| formula | space group | case | functional | remark | result | lab value |
|---|---|---|---|---|---|---|
| In₈P₅Sb₃ | Cm, monoclinic | - | DFT (PBEsol) | - | calculated gap between the highest occupied and lowest unoccupied levels 0.000 eV | - |
| Pb5STe4 | C2/m | (010) surface, 6.7 Å film | rev-vdW-DF2 | - | valence band maximum below the vacuum level 4.36 eV | - |
| Ca₂IrB | R3m, rhombohedral | C-for-B substitution (CB), substitution level 1/13 | BEEF-vdW | - | N(E) within ~0.4 eV of EF 0.614 states/eV per atom | - |
| TlO₄Br(001) surface | Pnma, orthorhombic | thickness t = 11.4 Å | PET-MAD-S 1.6 (machine-learned potential) | - | E_surf 0.14 J/m^2 | - |
| MoO₂Cl₂ | Cc, monoclinic | - | r²SCAN+rVV10 | - | atomic volume 20.8 Å^3/atom | - |
| anatase (TiO₂) | - | (101)-oriented surface, thickness t = 3.5 Å | HSE06 hybrid DFT | - | E_vac − E_CBM 4.06 eV | TiO2 (anatase, I41/amd): electron affinity 3.9 eV |
| Se₂O | C2, monoclinic | - | M06-2X | - | strong optical absorption onset E_onset at 10 μm⁻¹ 5.148 eV; reflectance at 589 nm 21.03 %; 589 nm extinction coefficient 0.000; n(193 nm) 3.430; 193 nm extinction coefficient 2.199 | - |
| SrMnZrN₃ | - | (110)-cut slab, ~9 Å thick, indexed on the ordered crystal's axes, outermost Sr replaced by Pb | HSE06 hybrid DFT | doubtful | E_vac − E_CBM 2.50 eV | - |
| In₃PAs₂ | Pm, monoclinic | Ga-for-In substitution (GaIn) (site 4 of 6), substitution level 1/12 | HSE06 hybrid DFT | - | calculated largest spacing between adjacent energy levels near the Fermi level 0.686 eV; calculated gap between the highest occupied and lowest unoccupied levels 0.686 eV | undoped In3PAs2 (alloy, F-43m): band gap 0.7 eV (0 K, transmission edge and photoluminescence) |
| Hf₃AlN | Cmcm, orthorhombic | Ca-for-Hf substitution (CaHf) (14-fold site), 5.56% Ca doping | HSE06 hybrid DFT | - | N(E) within ~0.4 eV of EF 0.382 states/eV per atom | - |
| SrMgAu2Ge2 | P-3m1 | (11-20) surface, 4.4 Å film | DFT (PBEsol) | - | N(E) within ~0.2 eV of EF 0.372 states/eV per atom | - |
| Sc5GeS5 | - | (100) film, about 11 Å thick (on the ordered crystal's own axes) | DFT-LDA | - | work function φ 3.97 eV | - |
| Ca₂Cu₄Si₃P | P4mm, tetragonal | Se-for-P substitution (SeP), substitution level 1/4 | AM05 | doubtful: it includes the strain energy of another functional's geometry | energy of substitution 0.39 eV | - |
| MnPt₂Al₄(101̄1) surface | R3̄m, rhombohedral | thickness t = 10.8 Å | r2SCAN meta-GGA | - | total magnetic moment per atom 0.52 μ_B/atom | - |
| AcAt₃ | - | (0001)-cut slab, film thickness ~12 Å | r2SCAN meta-GGA | - | E_vac − E_CBM 2.96 eV | - |
| L12 VRh₃ | - | Ti-for-vanadium substitution (Ti_{V}), 25% Ti doping | HSEsol | - | N(E) within ~0.4 eV of EF 0.406 states/eV per atom | - |
| ScIn₂Te₄ | Imma, orthorhombic | - | r2SCAN meta-GGA | - | a-axis length 8.612 Å; cell length b 8.740 Å; lattice parameter c 12.55 Å; ρ_calc 5.519 g/cm^3; mean nearest-neighbour (NN) spacing 2.893 Å; average distance from In to its 4 nearest neighbors 2.937 Å | - |
| In₃Ga₃N₅As | Cm, monoclinic | C-for-N substitution (CN) (site 4 of 5), substitution level 1/15 | HSE06 hybrid DFT | - | N(E) within ~0.4 eV of EF 0.030 states/eV per atom | - |
| TiTa2Ge3Si3 | C2 | Hf substituting for Ta, 25% Hf | optB88-vdW | - | N(E) within ~0.4 eV of EF 0.294 states/eV per atom | - |
| CaLa₃Se₄ | Pm3̄m, cubic | neutral Ca vacancy (VCa), relative to the pure elements, supercell of 32 atoms | HSE06 hybrid DFT | doubtful: it includes the strain energy of another functional's geometry | formation energy 1.09 eV | - |
| AuCuIn₄(101) surface | P4/mmm, tetragonal | thickness t = 14.8 Å | HSE06 hybrid DFT | - | N(E) within ~0.2 eV of EF 0.341 states/eV per atom | - |
| Pt6Ni5Zn | Immm | (001) surface, 5.7 Å film | r2SCAN meta-GGA | - | calculated band gap Eg 0.00 eV | - |
| La6GeTe5 | C2/m | Br substituting for Te (site 3 of 3), 1 in 15 | r2SCAN meta-GGA | - | N(E) within ~0.4 eV of EF 0.566 states/eV per atom | - |
| BaHgSe₂ | Pmc2₁, orthorhombic | Cd-for-Hg substitution (CdHg) (3-fold site), 12.5% Cd doping | GW (G₀W₀@PBE) | - | calculated largest spacing between adjacent energy levels near the Fermi level 1.758 eV; calculated gap between the highest occupied and lowest unoccupied levels 1.758 eV | undoped BaHgSe2 (Pmc21): band gap 1.56 eV (optical diffuse reflectance spectroscopy) |
| TiSnSb | Fddd | (100) surface, 8.2 Å film | HSE06 hybrid DFT | doubtful: it includes the strain energy of another functional's geometry | E_surf 1.19 J/m^2 | - |
| Mg₄ZrNb₃N₈ | R3̄m, rhombohedral | - | optB86b-vdW | - | N(E) within ~0.4 eV of EF 0.283 states/eV per atom | - |
| Sc3AlN2 | P63/mmc | C substituting for N, 1 in 16 | HSE06 hybrid DFT | - | energy of substitution 2.64 eV | - |
| Hf₂Cu₂Ga(100) surface | P4/mbm, tetragonal | thickness t = 13.0 Å | HISS | - | calculated band gap Eg 0.00 eV | - |
| MoNi₈(100) surface | I4/mmm, tetragonal | thickness t = 3.7 Å | DFT (PBEsol) | - | total magnetic moment per atom 0.37 μ_B/atom | - |
| Mg₂Au₃Cu(010) surface | Cmmm, orthorhombic | thickness t = 13.4 Å | DFT (PBEsol) | - | work function φ 4.39 eV | - |
| Ca₂HgBr₆ | C2/m, monoclinic | free-standing 2D crystal, thickness 1 layer | DFT-LDA | doubtful: it includes the strain energy of another functional's geometry | E_f -1.82 eV atom⁻¹ | - |
| B2 NiAl | Pm3̄m, cubic | Sb-for-Al substitution (SbAl), substitution level 1/16 | PBEsol+DMFT | - | largest long-lived d-shell local moment in the paramagnetic state 0.044 μ_B; instantaneous d-shell moment (maximum over sites) 0.931 μ_B | - |